First-principles data

[r²SCAN] monoclinic CuGe2P3 in Cm, monoclinic: cell length a = 6.566 Å, lattice parameter b = 11.30 Å, c lattice constant = 3.783 Å, mass density = 4.366 g/cm3, mean nearest-neighbour (NN) spacing = 2.270 Å, mean interatomic distance between copper and its 4 nearest neighbouring atoms = 2.254 Å; vs experiment: CuGe2P3 (phase not stated): density = 4.318 g/cm³
[HSE] monoclinic K2CdGeS4 in C2, monoclinic: electron band mass = 0.35 m₀
[GGA-PBEsol] wurtzite cadmium(II) sulfide, -2.25% [1-100] uniaxial strain, lateral dimensions fixed: computed minimum direct band gap = 1.068 eV; vs experiment: unstrained CdS (P63mc): band gap = 2.42 eV
[PET-OMat-S (machine-learned potential)] tetragonal VCo2Zn in P4/mmm, tetragonal: V/N = 11.9 Å3/atom
[GGA-PBEsol] ZrMo2O8 in C2/c, +1% uniaxial strain along [100]: lowest Γ-point phonon frequency excluding acoustic modes (imaginary reported as negative) = 62.08 1/cm, direction-averaged optical dielectric constant = 4.991, long-wavelength index of refraction (isotropic average) = 2.234
[r²SCAN] MgSeO4 in Cmcm: ΔE_f = -1.60 eV per atom; vs experiment: MgSeO4 (phase not stated): formation enthalpy = -968.51 kJ/mol (298 K)
[GGA-PBEsol] rhombohedral MnIrO3 in R-3, rhombohedral (remark: not the ground state): density of electronic states g(E) within roughly 0.2 eV on either side of the Fermi level = 0.834 states/eV per atom, largest single-site spin moment (m_max) = 3.514 μ_B
[HSE] hexagonal ZnMoN2 in P6_3/mmc, hexagonal, biaxially strained by +0.75% in the (10-10) plane: V/N = 9.8 Å3/atom
[SOGGA] trigonal Ge11Sn5 in P3m1, trigonal: density of electronic states g(E) within roughly 0.4 eV on either side of the Fermi level = 0.178 states/eV per atom
[TPSS] Heusler Co2MnGa in Fm-3m, cubic, biaxially strained by -1% in the (111) plane: density of electronic states g(E) within roughly 0.2 eV on either side of the Fermi level = 0.548 states/eV per atom, mean Fermi speed = 1.990 10⁵ m/s, electron spin polarization in an energy window around E_F = 71.35 %, largest single-site spin moment (m_max) = 2.647 μ_B; vs experiment: unstrained Co2MnGa (L21, Fm-3m): ordered moment = 3 μB (for Mn)
[GGA-PBEsol] tetragonal Hf2TaRu in P4/mmm, tetragonal: second-order elastic constant C13 = 129.4 GPa, second-order elastic constant C33 = 234.4 GPa, second-order elastic constant C44 = 92.54 GPa, intraband plasma frequency ω_p (isotropic average) = 5.593 eV, Drude plasma frequency for light polarized in the basal plane = 6.202 eV, c-axis Drude plasma frequency = 4.112 eV
[HSE] ZrTiPd in P4/nmm, -0.8% biaxial strain in the (001) plane: V/N = 17.8 Å3/atom
[PET-OMat-S (machine-learned potential)] tetragonal Hg2SSe in I-42d, tetragonal: G_VRH = 15.57 GPa, Hill-averaged Young's modulus = 41.82 GPa, second-order elastic constant C11 = 55.35 GPa, second-order elastic constant C12 = 38.73 GPa, second-order elastic constant C13 = 38.74 GPa, second-order elastic constant C33 = 55.74 GPa
[HISS] Sr2Mn2OTe2F2 in I4/mmm: computed minimum direct band gap = 3.248 eV, largest single-site spin moment (m_max) = 4.324 μ_B
[MS-PBEl] tetragonal TaPd in P4/nmm, tetragonal: V/N = 16.2 Å3/atom
[LDA] orthorhombic Ga3AlN2As2 in Cmm2, orthorhombic: density of electronic states g(E) within roughly 0.2 eV on either side of the Fermi level = 0.179 states/eV per atom